Simulation summary

HfZrNb2O8 (Pm) | RPBE | computed band-gap energy: 0.00 eV
SrCrGeO5 (C2/c) | PBE+U | magnetization M: 0.25 μB per atom
ordered PtSe₁.₅Te₀.₅ (P3m1, trigonal), (0001) plane strained biaxially by -2.4%, remaining dimensions unchanged | rev-vdW-DF2 | ⟨dNN⟩: 2.595 Å | minimum first-shell distance around Te: 2.694 Å | longest Te–X distance (X = first-shell neighbor): 2.694 Å
NaVPO₅ (C2/c, monoclinic), treated as non-magnetic | r2SCAN+rVV10 | density of states within about 0.4 eV of the Fermi energy: 0.480 states/eV per atom
titanium tribromide, sheet | PBEsol | largest atomic spin magnetic moment: 0.790 μB
InGaPSb (Pmm2, orthorhombic) | PBEsol+D3(BJ) | E_form: -0.07 eV per atom
tetragonal K2SnCl6 (P4/mnc), +1.5% uniaxial strain along [001] | LDA (remark: doubtful) | hole effective mass mh* harmonically averaged over directions: 2.068 m₀
Y4CdAs4S (R3m), +2% uniaxial strain along [0001] | PET-OMat-S (machine-learned potential) | E(ε) − E(0): 1.432 meV atom⁻¹ | σ (uniaxial, tension positive): 0.720 GPa
hcp copper, (112̄0) plane strained biaxially by +3% | PBE | lowest zone-centre optic mode frequency (negative when imaginary): 78.40 cm⁻¹
MgZn3O4 (P3m1), -1.2% biaxial strain in the (0001) plane | PET-OMAD-S+D3(BJ) (machine-learned potential) | mean atomic volume: 11.5 A^3/atom
TaMoSeTe3, sheet | r2SCAN | density of states within about 0.2 eV of the Fermi energy: 0.629 states/eV per atom
PbCd₂SSe₂ (P3̄m1, trigonal) | HSEsol | computed band-gap energy: 0.77 eV
Hf2Zr3TaN6 (P3m1), -1.5% biaxial strain in the (0001) plane | AM05 | density of states within about 0.4 eV of the Fermi energy: 0.289 states/eV per atom | E(ε) − E(0): 9.728 meV atom⁻¹ | average in-plane normal stress (+ tensile, − compressive): -9.354 GPa
rhombohedral cadmium metastannate, (112̄0) plane strained biaxially by +1.5% | PBEsol | mean atomic volume: 13.3 A^3/atom
TiTa2NbRu4 (Cmmm) | SCAN (remark: doubtful: it includes the strain energy of another functional's geometry) | E_form: -0.46 eV per atom
GeSSe (P3m1, trigonal) | r2SCAN+D3(BJ) (remark: doubtful) | hole effective mass mh* harmonically averaged over directions: 0.534 m₀
Ti₂CN (P4/mmm, tetragonal), (001) plane strained biaxially by +2% | LDA (VWN) | N(EF): 0.334 states/eV per atom | mean Fermi speed: 5.807 10⁵ m/s
BeMg3S3Se (R3m) | PET-OMAD-S (machine-learned potential) | E_form: -1.19 eV per atom
Er₂CuAl₃ (R3̄m, rhombohedral) | PBEsol | density of states within about 0.2 eV of the Fermi energy: 4.925 states/eV per atom | spin polarization ratio near the Fermi energy: -89.45 % | largest atomic spin magnetic moment: 2.463 μB
1T-TiTe2 (P-3m1), +3% biaxial strain in the (0001) plane | LDA | computed band-gap energy: 0.00 eV [measured: unstrained TiTe2 (P-3m1): band gap = 0 eV (metallic, no gap)]
Y3Sc4N7 (R-3m), R-3m order with 43% unlike pairs | MACE-MPA-0+D3(BJ) (machine-learned potential) (remark: without LO-TO splitting) | ω_max(Γ): 626 cm⁻¹
ordered Ge₀.₇₅Si₀.₂₅ (P6̄m2, hexagonal), under uniaxial strain of +2% in the [0001] direction | LDA | mean atomic volume: 21.5 A^3/atom
Nb₆InPb (Pm3̄, cubic), (001) plane strained biaxially by +3%, remaining dimensions unchanged | PBEsol | ⟨dNN⟩: 2.718 Å | minimum first-shell distance around In: 2.983 Å | longest In–X distance (X = first-shell neighbor): 3.020 Å
ordered W₀.₅Mo₀.₅N (Imm2, orthorhombic) | PBEsol | density of states within about 0.2 eV of the Fermi energy: 0.419 states/eV per atom
Ag5CoSn2 (Pmm2) | LDA | mean atomic volume: 16.6 A^3/atom
ordered NaMg₀.₅Zn₀.₅ (P6₃/mmc, hexagonal) | PET-MAD-S 1.6 (machine-learned potential) | Voigt–Reuss–Hill shear modulus: 6.85 GPa | modulus of elasticity (Hill average): 18.42 GPa | single-crystal elastic constant C11: 32.56 GPa | single-crystal elastic constant C12: 23.76 GPa | single-crystal elastic constant C13: 12.26 GPa | single-crystal elastic constant C33: 23.52 GPa
VPtS2Se2 (Pm) | PBE+D3(BJ) | mean atomic volume: 18.7 A^3/atom
anti-Ruddlesden-Popper Sr4Sb2O (I4/mmm) | PBEsol (remark: doubtful) | mean clamped-ion dielectric constant: 9.672 | zero-frequency electronic refractive index (directional average): 3.110
TlVO3 (R3m) | PBE | mean atomic volume: 14.2 A^3/atom
MgCu (P4mm, tetragonal) | PBE+D3 (remark: doubtful) | density of states within about 0.2 eV of the Fermi energy: 0.324 states/eV per atom
γ-titanium aluminide | vdW-DF-cx | density of states within about 0.2 eV of the Fermi energy: 0.901 states/eV per atom | mean Fermi speed: 3.700 10⁵ m/s | direction-averaged ωp: 4.890 eV | ab-plane unscreened plasma frequency: 5.067 eV | Drude ħω_p (c-axis component): 4.517 eV | product of resistivity and electron mean free path, averaged over directions: 8.811 10⁻¹⁶ Ω m²
PdPt₃Ge₄ (Pm, monoclinic) | PBEsol | density of states within about 0.2 eV of the Fermi energy: 0.262 states/eV per atom